Computed values

rhombohedral Al₂CS in R3m, uniaxial strain ε = -1% along [11̄00] by PET-OMAD-S (machine-learned potential) (remark: without LO-TO splitting) -> maximum zone-center phonon frequency (no LO-TO splitting) 728 cm^-1
boron nitride, nanosheet, +1.2% uniaxial strain along the shortest lattice vector by DFT (r2SCAN) (remark: without LO-TO splitting) -> maximum zone-center phonon frequency (no LO-TO splitting) 1355 cm^-1
orthorhombic yttrium niobate in Cmmm by PET-OMat-S (machine-learned potential) (remark: without LO-TO splitting) -> maximum zone-center phonon frequency (no LO-TO splitting) 758 cm^-1; vs observed: YNbO4 (M fergusonite (monoclinic), C2/c): highest zone-centre phonon = 815 cm⁻¹ (powder, Raman-active modes only, Raman spectroscopy)
rhombohedral CaGa₂As₂ in R3̄m, +2% axial strain along [112̄0] at fixed cross-section by DFT (PBE) (remark: without LO-TO splitting) -> maximum zone-center phonon frequency (no LO-TO splitting) 259 cm^-1
cubic sodium selenoantimonate in I4̄3m, (001) in-plane biaxial strain of -2.4% by DFT (PBE) (remark: without LO-TO splitting) -> maximum zone-center phonon frequency (no LO-TO splitting) 244 cm^-1
trigonal VMo₂N₃ in P3̄m1 by SevenNet-0 (machine-learned potential) (remark: without LO-TO splitting) -> maximum zone-center phonon frequency (no LO-TO splitting) 691 cm^-1
tetragonal GaBAs₂ in P4̄m2 by DFT (PBE) (remark: without LO-TO splitting) -> maximum zone-center phonon frequency (no LO-TO splitting) 593 cm^-1
Al2PAs in P3m1, +2% biaxial strain in the (0001) plane by DFT (r2SCAN) (remark: without LO-TO splitting) -> maximum zone-center phonon frequency (no LO-TO splitting) 462 cm^-1
cubic CoNiAl₂ in Fm3̄m by EAM (force field) (remark: without LO-TO splitting) -> maximum zone-center phonon frequency (no LO-TO splitting) 283 cm^-1
monoclinic PbSi₅C₃Ge₃ in Cm by SevenNet-0 (machine-learned potential) (remark: without LO-TO splitting) -> maximum zone-center phonon frequency (no LO-TO splitting) 768 cm^-1
rutile hafnium oxide in P4₂/mnm, (001) in-plane biaxial strain of -2% by DFT (PBE) (remark: without LO-TO splitting) -> maximum zone-center phonon frequency (no LO-TO splitting) 814 cm^-1; vs observed: unstrained HfO2 (P21/c): highest zone-centre phonon = 773 cm⁻¹ (Raman scattering)
ScPb2NbO6 in Amm2 by MACE-MPA-0 (machine-learned potential) (remark: without LO-TO splitting) -> maximum zone-center phonon frequency (no LO-TO splitting) 696 cm^-1